r2SCAN+D3(BJ) gives InGaS₂ (No. 160) a hole conductivity effective mass (directional harmonic mean) of 0.403 m0.
MACE-MPA-0+D3(BJ) (machine-learned potential) gives a neutral H interstitial in WMoSe4 (P-6m2) (24-atom cell, from the pure elements) a formation enthalpy of 0.55 eV.
PBEsol gives a sheet of As2S3 an electron affinity of 3.82 eV.
LDA gives B2 TaMo an enthalpy of mixing ΔH_mix with respect to pure Im-3m molybdenum and Im-3m tantalum of -193.8 meV atom⁻¹.
r²SCAN gives the (101) surface plane of HfSnO₄ (No. 141) (thickness t = 9.7 Å) an electron affinity of 4.02 eV.
PET-OMAD-S (machine-learned potential) gives the neutral point defect V_Si (site 3 of 5) in SnSi₅ (No. 11) (Sn-rich case, periodic cell with 24 atoms) a formation enthalpy of 2.05 eV.
PBE predicts that the point defect Mg_K in Li₂KAgF₄ (No. 82) (substituted fraction x = 1/4) has a mean dopant–neighbour distance over the 4 closest atoms of 1.961 Å and a lattice volume change on a per-atom basis of 0.926 %.
PBE predicts that the (100) surface plane of YSc₂Al₂N₅ (No. 12) (thickness t = 4.6 Å) has a work function Φ of 4.93 eV.
HSE06@PBE predicts that the (100) surface plane of In₂GaN₃ (No. 36) (thickness t = 15.6 Å) has a calculated bandgap energy of 1.20 eV.
LDA gives W₂S₃Se (No. 10) a calculated bandgap energy of 0.84 eV.
WC predicts that the (010) surface plane of α-PbO2-type GeO₂ (thickness t = 10.8 Å) has an ionisation energy of 7.63 eV.
PBEsol predicts that B2 CuPd (No. 221) has a polarization-averaged intraband plasma energy of 5.711 eV and a direction-averaged resistivity scaling figure of merit (ρ_0λ) of 9.132 10⁻¹⁶ Ω m².
r²SCAN predicts that a neutral Ar interstitial in Al4N3P (P-43m) (64-atom cell, from the pure elements) (remark: doubtful: the cells may differ in a second way, such as a distortion that only some of them made, so their differences needn't come from the stated change) has a formation enthalpy of 0.09 eV.
r²SCAN gives the (100) surface of AgInSe2 (P4/nmm) (3.9 Å film) a D(E) averaged from about 0.2 eV below to about 0.2 eV above E_F of 0.162 states/eV per atom.
revPBE gives the (11-20) surface plane of Ge₃Si (No. 156) (10.0 Å film with H-terminated surfaces) an electron affinity of 3.17 eV.
r2SCAN+rVV10 predicts that the (10-10) surface plane of D019 MoCo₃ (thickness t = 4.4 Å) (remark: doubtful) has a work function Φ of 4.71 eV.
rev-vdW-DF2 predicts that a freestanding sheet of 3R-TaS₂ (No. 160) (N = 2 layers) has a D(E) averaged from about 0.2 eV below to about 0.2 eV above E_F of 0.784 states/eV per atom.
PBE+D3(BJ) gives a freestanding sheet of Cu₂WS₂Se₂ (No. 35) (N = 2 layers) (remark: doubtful) an electron affinity of 4.39 eV.
PBE gives AlGa₃P₄ (No. 215) a formation enthalpy of -0.48 eV atom⁻¹.
HSE06@PBE gives the (100) surface plane of Ruddlesden-Popper Ba₂ZrS₄ (thickness t = 4.9 Å) an electron affinity of 2.51 eV.
LDA predicts that TaTi₃Si₄ (No. 47) has a D(E) averaged from about 0.4 eV below to about 0.4 eV above E_F of 0.618 states/eV per atom.
PBE gives the (11-20) surface of Sn3CGe2 (P3m1) (6.1 Å film) (remark: doubtful) a D(E) averaged from about 0.2 eV below to about 0.2 eV above E_F of 0.252 states/eV per atom.
HSEsol predicts that NaAgLi2S2 (P-4m2) has a calculated bandgap energy of 2.57 eV.
r2SCAN+D3(BJ) gives the point defect Al_Si in YScSi₂O₇ (No. 5) (substituted fraction x = 1/6) a calculated maximum gap around the Fermi energy of 4.731 eV and a calculated E_gap (HOMO-LUMO) of 0.523 eV.
PBEsol gives the neutral point defect V_Al (site 2 of 4) in Al₄HfZrC₅ (No. 160) (relative to the pure elements, supercell of 33 atoms) a formation enthalpy of 5.85 eV.
r²SCAN gives a sheet of PtTe (R-3m) (4 layers) a work function Φ of 4.71 eV.
r2SCAN+D3(BJ) gives Zr₄Se₃S₅ (No. 1) a CBM effective mass of 0.75 m0.
PBEsol gives Sr2MgMoO6 (I4/m) a lattice constant a of 5.539 Å, a unit-cell parameter c of 7.949 Å, a mass per unit volume of 5.332 g/cm³, a ⟨d_NN⟩ of 2.062 Å and an average distance between Sr and its 12 nearest neighbours of 2.790 Å. Experiment gives it a = 5.571, c = 7.923 Å (298 K, neutron powder diffraction).
optB88-vdW predicts that the (010) surface of TiPdSi2 (Pmc21) (14.3 Å film) has a calculated bandgap energy of 0.00 eV.
PBE gives TaVC (No. 156) a K_0 of 234 GPa.
PBEsol gives a (001) film of CeTe (about 12 Å thick, with N for the outermost Te) a D(E) averaged from about 0.2 eV below to about 0.2 eV above E_F of 3.403 states/eV per atom, a degree of spin polarisation around E_F of 72.92 % and a highest spin magnetic moment among all atomic sites of 1.303 Bohr magnetons.
PBEsol predicts that HfTi3N2 (Pmn21) has a D(E) averaged from about 0.4 eV below to about 0.4 eV above E_F of 0.507 states/eV per atom.